Calculated properties

| compound | space group | case | method | remark | result | experimental value |
|---|---|---|---|---|---|---|
| C2SiW | P3m1 | B-for-C substitution (next to 3 Si and 1 W), 1 in every 18 substituted | GGA-PBE | doubtful: it includes the strain energy of another functional's geometry | substitution energy 0.76 eV | - |
| InS | P63/mmc | freestanding sheet, 1 monolayer | HSE06@PBE | - | computed smallest direct gap 2.795 eV | bulk InS (Pnnm): smallest direct gap = 2.45 eV (single crystal, 290 K, electroreflectance) |
| CdCl4Mg | C2/m | freestanding sheet, number of layers: 2 | HSE | - | electron affinity 3.28 eV | - |
| In4AlP4Sb | Cm | (010) surface, 8.4 Å film | MACE-MPA-0 (machine-learned potential) | - | surface energy 0.51 J/m² | - |